Crystal & Symmetry & System & Method & Remark & Calculated VBM–CBM gap [eV] & measured \\
\hline
Sr$_2$GeS$_3$ & C2/c & - & HSE06 & - & 3.1 & - \\
AuS & P63/mmc & - & HSE06+D3(BJ) & - & 0.0 & - \\
L10 TiRh & - & +3% uniaxial strain along [001] & HSE12s & - & 0.0 & unstrained TiRh (phase not stated): band gap 0 eV (a metal, no gap) \\
ZrSeTe & C2/m & +0.8% uniaxial strain along [010] & vdW-DF-cx & - & 0.0 & - \\
CdMnS$_2$ & Cm & +1% biaxial strain in the (100) plane, other dimensions held & HSE06 & - & 2.7 & unstrained Mn0.5Cd0.5S (alloy): optical gap 2.24 eV (powder, direct-gap plot, (αhν)^2, diffuse reflectance Tauc plot) \\
Sr$_2$HfSnSe$_6$ & P4mm & - & HSE06 & - & 0.0 & - \\
C$_3$H$_6$N$_8$ & P-1 & +2% biaxial strain in the (001) plane & HISS & - & 5.9 & - \\
KNaTa2O6 & Amm2 & at 2.5 GPa & PBEsol & - & 2.2 & - \\
chalcopyrite magnesium silicon arsenide & - & -3% biaxial strain in the (100) plane & r2SCAN0 & - & 2.4 & unstrained MgSiAs2 (I-42d): band gap 1.83 eV \\
MgCd2Hg2Te5 & C2/m & - & PBEsol & - & 0.0 & - \\
MoRh$_2$Al$_5$ & Cm & - & PBEsol & - & 0.0 & - \\
CaPbSn$_2$O$_6$ & P4/mmm & - & mBJ & - & 3.0 & - \\
Ge$_2$SeTe & - & isolated sheet, +0.75% biaxial strain in its plane & evGW0@PBEsol & - & 1.0 & - \\
K$_2$NiH$_4$ & I4/mmm & - & PBEsol & - & 1.4 & - \\
calcium hexafluorotitanate (CaTiF$_6$) & Fm-3m & - & HSE06 & - & 7.1 & - \\
yttrium disilicide (YSi$_2$) & Fm-3m & - & HISS & - & 0.0 & YSi2 (phase not stated): band gap 0 eV (metallic, no gap) \\
LiCa$_2$AgCl$_6$ & R3 & at 0.5 GPa & HSEsol & - & 5.1 & - \\
Ba2HfNbO6 (barium hafnium niobium oxide) & Fm-3m & biaxial ε_∥ = +2%, (111) plane & HSE06 & - & 0.0 & - \\
A7 phosphorus & - & -0.5% uniaxial strain along [1-100] & r2SCAN+D3(BJ) & - & 0.0 & unstrained P (orthorhombic layered black phosphorus, Cmce): band gap 0.3 eV (electrical measurements) \\
TaMnRh$_2$ & P4/mmm & - & PBEsol & - & 0.0 & - \\
Na3Ba3As2Bi & P-62m & at 3 GPa & HSE06 & - & 1.4 & - \\
RuLaSr2O6 & P-1 & - & vdW-DF-cx & doubtful: the gap is so narrow that the bands may be crossed or inverted & 0.1 & - \\
C$_{10}$H$_2$CuF$_{12}$O$_4$ & P-1 & at 1 GPa & HSE06+D3(BJ) & - & 3.8 & - \\
Zn$_2$STe & R3m & - & revM06 & - & 2.7 & ZnS0.5Te0.5 (alloy): band gap 2.36 eV \\
Mg2AgO6Br & R3 & on the lattice of Mg2AgO6I & HSE03 & - & 0.0 & - \\
θ-Al2Cu & I4/mcm & - & r2SCAN & - & 0.0 & band gap 0 eV (Al2Cu type, a metal, no gap) \\
C$_{12}$H$_{20}$CoN$_2$O$_{12}$ & C2/m & - & rVV10 & - & 0.8 & - \\
HfTaW$_2$Ge$_2$ & P4mm & on the lattice of HfTaV2Ge2 & HSE06 & - & 0.0 & - \\
Pb$_2$TiO$_4$ & I4/mmm & - & HSE06 & - & 2.5 & - \\
YNbNi$_2$Sn$_2$ & R3m & - & GW (G0W0@PBE) & doubtful: the step to a band edge, which was taken from another method's bands, may not hold here & 0.7 & - \\
Pt$_6$Al & R-3 & - & MS-PBEl & - & 0.0 & - \\
orthorhombic indium vanadate & - & at 5 GPa & PBEsol+DMFT & - & 4.0 & - \\